{"formula": "ThAsTe", "sg": "P4/nmm", "xc": "r²SCAN+rVV10", "density [g/cm³]": 8.81, "energy above competing phases [meV/atom]": 12, "cohesive energy [eV/atom]": 5.37, "states at Fermi level [per eV per atom]": 0.21}
{"formula": "Cr2CuO7", "sg": "C2/c, #15", "xc": "DFT (PBE)", "largest atomic moment [μB]": 0.54, "magnetisation [T]": 0.00, "lead of parallel spins over the best other order [meV per magnetic atom]": -1}
{"formula": "cubic K2SiF6", "sg": "Fm-3m", "xc": "r2SCAN meta-GGA", "shear modulus [GPa]": 12, "Young's modulus [GPa]": 31}
{"formula": "MnCs2I6", "sg": "Fm-3m, #225", "xc": "r²SCAN+U+rVV10", "volume [Å³ per atom]": 40.2}
{"formula": "antiperovskite GaMn3C", "case": "nonmagnetic calculation", "xc": "r2SCAN meta-GGA", "volume [Å³ per atom]": 10.6, "measured": "GaMn3C (Pm-3m): volume = 11.83 Å³/atom (diffraction)"}
{"formula": "delafossite AgLuO2", "xc": "r2SCAN meta-GGA", "volume [Å³ per atom]": 15.6}
{"formula": "Fe2AlVO6", "sg": "P1", "xc": "r²SCAN+U", "volume [Å³ per atom]": 9.8}
{"formula": "BaB2O4", "sg": "P-1, #2", "xc": "r2SCAN meta-GGA", "volume [Å³ per atom]": 12.0, "measured": "BaB2O4 (R3c): volume = 13.72 Å³/atom (298 K, diffraction)"}
{"formula": "SBr3Cl", "sg": "I-43m, #217", "xc": "r²SCAN+rVV10", "volume [Å³ per atom]": 27.9}
{"formula": "K2NiAs2", "sg": "Cmcm", "xc": "r²SCAN+rVV10", "volume [Å³ per atom]": 25.7, "measured": "volume = 26.32 Å³/atom (diffraction)"}
{"formula": "Mn3ReH2", "sg": "P-3m1, #164", "xc": "DFT (PBE)", "net magnetic moment [μB per atom]": 0.00}
{"formula": "PtPdK4Te4", "sg": "Pmmm, #47", "xc": "HSE06 hybrid DFT", "calculated band gap [eV]": 0.99}
{"formula": "ScTlRb2F6", "sg": "F-43m, #216", "xc": "HSE06 hybrid DFT", "formation energy [eV per atom]": -3.17}
{"formula": "Mo3Fe2O8", "sg": "Cm, #8", "xc": "r²SCAN+U", "calculated least direct gap [eV]": 1.42, "measured": "Mo3Fe2O8 (polar hexagonal A2Mo3O8 (kamiokite type), P63mc): band gap = 1.0 eV (single crystal, optical transmittance)"}
{"formula": "FeCl2", "sg": "Pnnm, #58", "xc": "r²SCAN+U+rVV10", "volume [Å³ per atom]": 20.6, "measured": "FeCl2 (R-3m): volume = 21.91 Å³/atom (diffraction)"}
{"formula": "GaPt2Li7", "sg": "Imma, #74", "xc": "DFT (PBE)", "density [g/cm³]": 5.57, "energy above competing phases [meV/atom]": 27, "cohesive energy [eV/atom]": 2.92, "states at Fermi level [per eV per atom]": 0.31}
{"formula": "Lu3O4Cl", "sg": "Cmcm, #63", "xc": "HSE06 hybrid DFT", "calculated least direct gap [eV]": 5.56}
{"formula": "VAg2F6", "sg": "P-1, #2", "xc": "r²SCAN+U", "largest atomic moment [μB]": 0.79, "magnetisation [T]": 0.09, "lead of parallel spins over the best other order [meV per magnetic atom]": 1}
{"formula": "CuSrO2", "sg": "P42/mmc, #131", "xc": "r²SCAN+rVV10", "largest atomic moment [μB]": 0.39, "magnetisation [T]": 0.00, "lead of parallel spins over the best other order [meV per magnetic atom]": -16}
{"formula": "Fe4Ac3LaO12", "sg": "R32, #155", "xc": "r²SCAN+U", "density [g/cm³]": 8.16, "energy above competing phases [meV/atom]": 3}
{"formula": "Fe2SrP4", "sg": "I4/mmm, #139", "xc": "r2SCAN meta-GGA", "formation energy [eV per atom]": -0.58}
{"formula": "VMnO3", "sg": "Cmcm, #63", "xc": "PBE+U", "net magnetic moment [μB per atom]": 1.20}
{"formula": "HfSeBr2", "sg": "C2/m, #12", "xc": "DD-r²SCANH with spin-orbit coupling", "excess of the least direct gap over the band gap by DD-r2SCANH [eV]": 0.16}
{"formula": "Mo2ZnO4", "sg": "Fd-3m, #227", "xc": "r²SCAN+U", "density [g/cm³]": 6.34, "energy above competing phases [meV/atom]": -16}